With MACE-MPA-0 (machine-learned potential), we obtain for O5 Ti1 W1 in Amm2, orthorhombic (remark: without LO-TO splitting) a highest-frequency Γ mode without LO–TO splitting of 799 cm⁻¹. With LAK, we obtain for Bi1 Se4 Ta1 in P-6m2, hexagonal (remark: doubtful: it includes the strain energy of another functional's geometry) an E_f of -0.22 eV atom⁻¹. With DFT-PBE, we obtain for Nb1 Si4 Ta1 Ti2 in Pmmm, orthorhombic an electronic density of states near the Fermi level (within about 0.2 eV) of 0.533 states/eV per atom. Calculations on As2 La1 Ru3 in P6/mmm, hexagonal (+0.8% equibiaxial strain in (0001)) with DFT-PBEsol yield a perpendicular strain ε⊥ along the (0001) normal of -0.688 %. With MACE-MPA-0 (machine-learned potential), we obtain for Ba3 Nb1 O9 Sn1 Zr1 in Amm2, orthorhombic a G_Hill of 79.62 GPa and an isotropic Young's modulus in the Voigt–Reuss–Hill (VRH) scheme of 195.5 GPa. Calculations on Mo4 S1 Te7 in Cm, monoclinic (+3% (001) biaxial strain, out-of-plane dimension fixed) with rev-vdW-DF2 yield a mean NN distance of 2.657 Å, a distance from sulfur to the closest atom in its first coordination shell of 2.421 Å and a longest S–X distance (X = first-shell neighbor) of 2.471 Å. With SevenNet-0 (machine-learned potential), we obtain for B20 CoGe in P213 (at 5 GPa) (remark: without LO-TO splitting) a highest-frequency Γ mode without LO–TO splitting of 278 cm⁻¹. Calculations on Zn2SSe in P3m1 (+2.25% biaxial strain in the (0001) plane) with MACE-MPA-0 (machine-learned potential) yield an energy difference ΔE with respect to the unstrained lattice of 8.582 meV/atom and a half-trace of the in-plane stress tensor (compression negative) of 2.670 GPa. Calculations on Sr3Al2Sn2 in Immm (+1.5% biaxial strain in the (001) plane) with DFT-PBEsol yield a volume per atom of 31.6 A^3/atom. When unstrained Sr3Al2Sn2 (Immm) is measured, the volume is 31.21 Å³/atom (diffraction). With LDA (VWN), we obtain for N6 Nb1 Ti2 W3 in P3m1, trigonal an electronic density of states near the Fermi level (within about 0.4 eV) of 0.409 states/eV per atom. With DFT-PBEsol, we obtain for Na2Zn2CSe in P4mm (+3% uniaxial strain along [110]) a lattice constant a of 3.876 Å, a c of 7.102 Å, a D_calc of 4.170 g/cc, a mean NN distance of 2.440 Å, a distance from selenium to the closest atom in its first coordination shell of 2.773 Å and a longest Se–X distance (X = first-shell neighbor) of 2.880 Å. With DFT-PBEsol, we obtain for FeTe in Cmcm (remark: not the ground state) an electronic density of states near the Fermi level (within about 0.4 eV) of 1.320 states/eV per atom and a largest atomic spin magnetic moment of 1.393 μ_B. When FeTe (P4/nmm) is measured, the ordered moment is 2 μB (for Fe, approximate value, slight excess Fe, neutron diffraction). With MACE-MPA-0 (machine-learned potential), we obtain for Cd1 Ge1 Mn1 O4 in Imma, orthorhombic (+2.4% equibiaxial strain in (001)) a volume per atom of 12.9 A^3/atom. With DFT-PBEsol, we obtain for calcite-type CrBO3 (magnetic ordering: ferromagnetic) a volume per atom of 8.6 A^3/atom. As measured, CrBO3 (R-3c) has a volume of 8.59 Å³/atom (diffraction). Calculations on diamond-cubic Ge in Fd-3m (at 1.5 GPa) with DFT-HSE06 yield a calculated min. direct gap of 1.109 eV. Calculations on a sheet of Bi2Se3 with DFT-PBE yield an ionization potential of 5.97 eV. With PET-OMat-S (machine-learned potential), we obtain for Hf1 Mo1 N3 Nb1 in Imm2, orthorhombic a min. optical phonon freq. at Γ (imag. as negative) of -137.9 cm⁻¹. With rev-vdW-DF2, we obtain for Se1 Sn4 Te7 in P3m1, trigonal (at the lattice parameters of W4SeTe7) an electronic density of states near the Fermi level (within about 0.4 eV) of 0.669 states/eV per atom. With MACE-MPA-0 (machine-learned potential), we obtain for Hg5SeTe4 in R3m an E_f of -0.19 eV atom⁻¹. Calculations on O2 Sn1 in P6_3mc, hexagonal (+3% equibiaxial strain in (0001)) with PBE0@PBE yield a calculated min. direct gap of 3.041 eV. As measured, unstrained O2 Sn1 (tetragonal, P42/mnm) has a band gap of 3.6 eV. With DFT-PBE, we obtain for N2 Ti1 V1 W2 in C222_1, orthorhombic (-2% equibiaxial strain in (001)) an electronic density of states near the Fermi level (within about 0.4 eV) of 0.443 states/eV per atom, an energy difference ΔE with respect to the unstrained lattice of 16.08 meV/atom and a half-trace of the in-plane stress tensor (compression negative) of -11.33 GPa. With r2SCAN+rVV10, we obtain for Na1 S2 Ti1 in R-3m, rhombohedral (at the lattice parameters of NaCrS2) a magnetic moment per atom of 0.25 μ_B/atom. With HSEsol, we obtain for Ge5 N8 Si1 in Pm, monoclinic (+2% (100) biaxial strain, out-of-plane dimension fixed) a calculated E_gap of 3.52 eV. With DFT (LDA), we obtain for C5 Ge1 Si4 in Cm, monoclinic (ε_[010] = +3%, uniaxial) (remark: doubtful: it includes the strain energy of another functional's geometry) an energy difference ΔE with respect to the unstrained lattice of 22.62 meV/atom. With PET-OMat-S (machine-learned potential), we obtain for Co6 Nb1 W1 in P-6m2, hexagonal (remark: without LO-TO splitting) a highest-frequency Γ mode without LO–TO splitting of 290 cm⁻¹. With r2SCAN+rVV10, we obtain for S4 Ti1 Zr1 in R-3m, rhombohedral an electronic density of states near the Fermi level (within about 0.2 eV) of 0.370 states/eV per atom. With DFT-PBE, we obtain for Mo1 N2 W1 in P3m1, trigonal (-1% equibiaxial strain in (10-10)) an electronic density of states near the Fermi level (within about 0.4 eV) of 0.446 states/eV per atom, an energy difference ΔE with respect to the unstrained lattice of 4.912 meV/atom and a half-trace of the in-plane stress tensor (compression negative) of -7.767 GPa. Calculations on a sheet of Cd1 P1 Se3 (+4% in-plane biaxial strain) with DFT-r2SCAN (remark: without LO-TO splitting) yield a highest-frequency Γ mode without LO–TO splitting of 471 cm⁻¹. Calculations on Nb1 W4 in C2/m, monoclinic with WC yield an electronic density of states near the Fermi level (within about 0.2 eV) of 0.403 states/eV per atom. With GFN1-xTB (tight binding), we obtain for Ge1 N4 Si2 in I-42d, tetragonal a volume per atom of 10.9 A^3/atom. With DFT-PBEsol, we obtain for Na1 O2 Sc1 in I4_1/amd, tetragonal (under 1.5 GPa pressure) (remark: doubtful) a static relative permittivity of 35.8. With DFT-PBEsol, we obtain for O8 Si3 Sn1 in P3m1, trigonal a hole conductivity effective mass (directional harmonic mean) of 2.165 m0.